DFT results

TiAu4 [I4/m] by DFT (r2SCAN) -> volume per atom 17.0 Å³ per atom
BiBrCl2 [Pnma] by r2SCAN+rVV10 -> net magnetic moment μ 0.00 Bohr magnetons per atom
LiSc(CN2)2 [C2/m] by r2SCAN, of the electrons alone, at long wavelengths -> refractive index 2.031, birefringence Δn 0.769
niobia [C2] by DFT (r2SCAN) -> E_f -2.89 eV atom⁻¹ [observed: Nb2O5 (phase not stated): formation enthalpy -463.2 kcal/mol (298 K)]
tantalum(V) oxide [I41/amd] by DFT (r2SCAN) -> volume per atom 13.8 Å³ per atom [observed: Ta2O5 (Pmmm): volume 12.73 Å³/atom (diffraction)]
NbSiP [P4/nmm] by DFT (r2SCAN) -> mass density 5.54 g cm⁻³, signed distance to the hull of all other phases (positive above) 17 meV/atom, energy of cohesion 5.55 eV atom⁻¹, electronic DOS g(EF) 0.23 per eV per atom
Al5AsO9 [Cmc21], gap: G0W0 by the Bethe-Salpeter equation (on r2SCAN's bands, from G0W0's gap) -> calculated first bright exciton energy (based on the G0W0 gap) 6.01 eV
Th2Al2C3 [C2/m] by DFT (PBEsol) -> E_f -0.34 eV atom⁻¹
GaTi4N3 [P63/mmc] by DFT (r2SCAN) -> square root of the Fermi-surface average of v_F² 2.88 10⁵ m/s
CsInI3 [Pm-3m] by r2SCAN+rVV10, for the best-conducting or the mean polarisation -> photon energy at which the interband ε2 reaches 1 for the best-conducting or the mean polarization 2.22 eV, energy of the lowest-lying plasmon mode for the most conducting or the mean polarization 1.30 eV
potassium isocyanate [R3m] by DFT (r2SCAN) -> frequency of the highest optical mode at q = 0 neglecting LO–TO splitting 2231 1/cm, position of the strongest Raman peak between 120 and 400 cm⁻¹ 167 1/cm, Raman scattering efficiency of the strongest peak in the 120–400 cm⁻¹ range 26.6 10⁻⁹ per cm and steradian, total Raman scattering efficiency in the 120–400 cm⁻¹ range (excluding LO modes) 28.0 10⁻⁹ per cm and steradian, area of the dominant Raman band in the 120–400 cm⁻¹ window normalised to the whole-spectrum area 10 %
Mg4HgO5 [R-3m] by hybrid DFT (HSE06) -> calculated Eg^dir 3.21 eV
AlMoO4 [C2/m] by r2SCAN+D4 -> volume per atom 9.8 Å³ per atom
Sc3SnB [Pm-3m] by DFT (PBEsol) -> line resistivity at 8 nm linewidth and 300 K (square cross-section) 115.4 uOhm cm
Ga2Se5 [P21] by r2SCAN+D4 -> signed distance to the hull of all other phases (positive above) 37 meV/atom
BaFeO2F [P4/mmm] by DFT (r2SCAN) -> mass density 6.15 g cm⁻³, signed distance to the hull of all other phases (positive above) 127 meV/atom, energy of cohesion 5.29 eV atom⁻¹
PbGeS3 [Pnma] by DFT (r2SCAN) (remark: without LO-TO splitting) -> top zone-centre optical mode 345 1/cm
barium perrhenate [C2/m] by DFT (r2SCAN) -> volume per atom 17.5 Å³ per atom
ScTiB4 [P6/mmm] by DFT (r2SCAN) -> r2SCAN plasma frequency 5.33 eV, r2SCAN resistivity of a square wire of width 8 nm at 300 K 18.1 uOhm cm, r2SCAN electron-phonon resistivity at 77 K in the Ziman approximation 0.16 uOhm cm, temperature coefficient of the phonon-limited resistivity at 300 K in r2SCAN 0.56 % per K, electron transport lifetime τtr at 300 K (Drude model, r2SCAN) 24.2 fs, ratio of the largest to the smallest principal resistivity calculated with r2SCAN 1.18
Ac2BiTe [R-3m] by DFT (r2SCAN) -> volume per atom 39.4 Å³ per atom
MgMnSeS [P4/nmm] by DFT (r2SCAN) -> conduction-band effective mass 1.52 m_e
Li5Pb6 [Immm] by DFT (PBE) -> E_f -0.22 eV atom⁻¹
LaIrSiH [P4/nmm] by DFT (r2SCAN) -> calculated band gap 0.00 eV
SrMg2Pd2 [I4/mmm] by r2SCAN, for the best-conducting or the mean polarisation -> energy of the lowest-lying plasmon mode for the most conducting or the mean polarization 6.58 eV
ZrIBr [P-6m2] by r2SCAN+rVV10 -> shear modulus of elasticity 18.9 GPa, Young's modulus 47.5 GPa
LiSc3O4 [I4/mmm] by r2SCAN, from the Fermi surface -> ⟨ωp⟩ 5.10 eV
Be2SiSe4 [I-4] by hybrid DFT (HSE06) -> calculated band gap 2.87 eV
dilithium oxide [Fm-3m] by DFT (r2SCAN) -> vertical energy spacing from the valence band edge to the next band below 0.00 eV, minimum VB1–VB2 splitting over states near the VBM 0.00 eV, energy separation between the CBM and the opposite-spin conduction band edge 0.00 eV, energy separation between the VBM and the opposite-spin valence band edge 0.00 eV
Pr2Rh3Ge [R-3m] by r2SCAN+rVV10 (remark: 4f moments left out) -> net magnetic moment μ 0.00 Bohr magnetons per atom
InGa2AsTe3 [Cm], temperature: 300, bands: hse06, carriers: holes, doping: 19 by strained cells' levels (r2SCAN, without spin-orbit coupling) -> deformation potential E_def of the valence band 2.9 eV
Zn8BN [P3m1] by DFT (PBEsol) -> mass density 6.63 g cm⁻³, electronic DOS g(EF) 0.15 per eV per atom
RbPt2Se3 [R-3m] by r2SCAN+rVV10 -> E_f -0.73 eV atom⁻¹